Task: estimate the PBE result for SnZrSr2O6 (space group P4/mmm, tetragonal) (remark: doubtful: it includes the strain energy of another functional's geometry).
Answer: ΔE_f -2.77 eV per atom

Task: estimate the PBE result for AlGa2P2As (space group Imm2).
Answer: Voigt–Reuss–Hill shear modulus 46.37 GPa and VRH Young's modulus 114.8 GPa

Q: What does PET-OMAD-S (machine-learned potential) give for ordered Si0.5Ge0.5O2 (space group Cmmm, orthorhombic) (+3% uniaxial strain along [001])?
A: The volume is 8.7 Å3/atom.

Q: What does PBE give for Al2In2Cr2Lu5 (space group Pbam, orthorhombic)?
A: The magnetic moment is 0.59 μ_B/atom.

Q: What does PBEsol give for TlInNP (space group R3m)?
A: The ΔE_f is 0.37 eV per atom.

Task: estimate the PBEsol result for CdGe2SiS5 (space group Cm, monoclinic) (remark: doubtful: it includes the strain energy of another functional's geometry).
Answer: ΔE_f -0.34 eV per atom

Q: What does PBEsol give for Ni2NbZr (space group Pm, monoclinic) (-3.6% uniaxial strain along [010], other dimensions held)?
A: The electronic density of states near the Fermi level (within about 0.2 eV) is 1.106 states/eV per atom, the mean Fermi velocity ⟨v_F⟩ is 2.013 10⁵ m/s, the strain energy per atom is 17.21 meV per atom and the stress along the uniaxial loading direction (positive for tension) is -9.904 GPa.

Q: What does optB88-vdW give for FeMnSe2 (space group P-3m1, trigonal) (-0.8% uniaxial strain along [0001])?
A: The mean Fermi velocity ⟨v_F⟩ is 2.774 10⁵ m/s and the largest single-site spin moment (m_max) is 3.773 μB.

Q: What does PBEsol give for scandium tantalate (ScTaO4) (space group Pnc2, orthorhombic) (remark: without LO-TO splitting)?
A: The highest phonon wavenumber at q = 0 (without LO–TO splitting) is 842 1/cm.

Task: estimate the PBEsol result for LiPdGa2 (space group Fm-3m) (+0.8% biaxial strain in the (001) plane) (remark: without LO-TO splitting).
Answer: highest phonon wavenumber at q = 0 (without LO–TO splitting) 367 1/cm

Task: estimate the PBEsol result for Hg3CuS4 (space group Pmm2, orthorhombic) (+2% biaxial strain in the (010) plane).
Answer: largest S–ligand distance in the first coordination shell 2.563 Å and lattice strain perpendicular to the (010) planes -2.055 %

Task: estimate the r2SCAN result for ordered Zr0.5Ti0.5N (space group P2/m, monoclinic).
Answer: volume 10.8 Å3/atom

Task: estimate the rVV10 result for Al5Co4NbTi2 (space group Pm, monoclinic) (-1.5% biaxial strain in the (100) plane).
Answer: electronic density of states near the Fermi level (within about 0.4 eV) 0.777 states/eV per atom

Task: estimate the PBEsol result for ZnCdSSe (space group P3m1, trigonal) (on the lattice of HgZnSSe).
Answer: K_0 59 GPa

Q: What does rigid-ion Morse (force field) give for TiMg2GeO6 (space group R3, rhombohedral)?
A: The single-crystal elastic constant C44 is 80.88 GPa, the Poisson's ratio (Voigt–Reuss–Hill average) is 0.290, the isotropic aggregate V_P is 8.334 km/s, the polycrystalline transverse sound velocity is 4.534 km/s and the Debye temperature from elastic constants is 696.1 K.

Q: What does PBE give for C15 Zn2Zr?
A: The ΔE_f is -0.28 eV per atom.
Experimentally, it has a formation enthalpy of -148 kJ/mol (298 K).

Task: estimate the r2SCAN+D3(BJ) result for tetragonal SiS2 (space group I-42d) (remark: doubtful: it includes the strain energy of another functional's geometry).
Answer: ΔE_f -0.81 eV per atom
Measurements on SiS2 (Ibam) find a formation enthalpy of -250 kJ/mol, or -0.88 eV/atom (298 K, thermochemical tables).

Q: What does r2SCAN give for cubic perovskite potassium tin iodide (at 4 GPa)?
A: The volume is 40.7 Å3/atom.

Task: estimate the SevenNet-0 (machine-learned potential) result for Al2PtIr (space group P4/mmm, tetragonal) (+1% biaxial strain in the (001) plane) (remark: without LO-TO splitting).
Answer: highest phonon wavenumber at q = 0 (without LO–TO splitting) 384 1/cm

Task: estimate the revPBE result for Na2LiNbO4 (space group P-6m2) (remark: without LO-TO splitting).
Answer: highest phonon wavenumber at q = 0 (without LO–TO splitting) 750 1/cm

Task: estimate the SCAN result for MoWTiC2 (space group R3m, rhombohedral) (remark: doubtful: it includes the strain energy of another functional's geometry).
Answer: ΔE_f -0.22 eV per atom

Task: estimate the PBE0@PBE result for Al2GaP3 (space group Cm, monoclinic) (+4.5% uniaxial strain along [001]).
Answer: calculated smallest direct gap 3.107 eV

Task: estimate the PBEsol result for Al3AsSb2 (space group I-4m2, tetragonal).
Answer: K_0 59 GPa

Q: What does PW91 give for MnNaF4 (space group Cmmm, orthorhombic)?
A: The calculated band gap is 0.15 eV.